C14H4Te12 [P-1], P = 4.5 GPa
functional: r2SCAN+D3(BJ)
maximum first-shell bond length around hydrogen: 1.085 Å
change in cell volume: -16.64 %

kappa-Zr9Mo4Fe
functional: PBE
enthalpy of formation: -0.1 eV atom⁻¹

LaAgTiO4 [P4/nmm], P = 9 GPa
functional: r²SCAN
mean atomic volume: 13 Å³ per atom
experiment: LaAgTiO4 (P4/nmm) at ambient pressure: volume 13.31 Å³/atom (diffraction)

O [P41212], P = 4 GPa
functional: LC-ωPBE
remark: doubtful: the step to a band edge, which was taken from another method's bands, may not hold here
theoretical band gap: 8.9 eV

Ga7N2P2As3 [Cm]
functional: HSE06
electron band mass: 0.11 m_e

CsBi4Te6 [C2/m], +2% (100) biaxial strain
functional: HSE06
theoretical Eg (direct): 0.853 eV
direction-averaged hole mass mh (harmonic mean): 0.275 m_e
elastic strain energy: 4.954 meV per atom
average in-plane stress (tensile positive): 0.970 GPa
experiment: unstrained CsBi4Te6 (C2/m): band gap 0.08 eV (approximate)

CTe2 [P42/mnm]
functional: LDA (VWN)
theoretical band gap: 1.0 eV

UO2Br [Cmcm], +2.4% uniaxial strain along [100]
functional: rVV10
maximum local spin moment: 0.887 μB
elastic strain energy: 12.07 meV per atom
uniaxial stress (tension positive): 7.424 GPa

VPdPt [Fddd]
functional: PET-OMat-S (machine-learned potential)
incompressibility: 207 GPa

Mn2Fe2Pd3 [Imm2]
functional: MACE-MPA-0 (machine-learned potential)
isotropic shear modulus μ (Hill approximation): 43.71 GPa
Young's modulus (Voigt–Reuss–Hill average): 116.0 GPa
VRH Poisson's ratio: 0.327
longitudinal sound velocity vl (polycrystalline): 4.273 km/s
polycrystalline shear wave velocity: 2.165 km/s
Debye temperature derived from elastic moduli: 301.6 K

Pb4H6Cl10Si4 [P-1]
functional: GLLB-SC
electron band mass: 1.07 m_e

Co4Pd [I4/mmm]
functional: rev-vdW-DF2
net spin moment: 1.4 μB/atom

TaNbVN3 [P3m1], +1.5% (0001) biaxial strain
functional: PET-OMAD-S (machine-learned potential)
mean atomic volume: 10 Å³ per atom

TiTaO4 [P2/c]
functional: N12
density of electronic states g(E) within roughly 0.4 eV on either side of the Fermi level: 0.441 states/eV per atom
spin polarization near EF: 62.73 %
maximum local spin moment: 0.778 μB

Sb4N6S [Pnnm]
functional: HSE06
density: 4.193 g/cm3
mean distance to the closest neighbouring atom: 1.976 Å
lattice parameter a: 6.959 Å
b-axis lattice constant: 8.411 Å
c: 8.161 Å
mean bond length between the S site and its 2 nearest neighbours: 2.378 Å

Rh4Fe [R-3m], at 4 GPa
functional: PBEsol+DMFT
theoretical band gap: 0.0 eV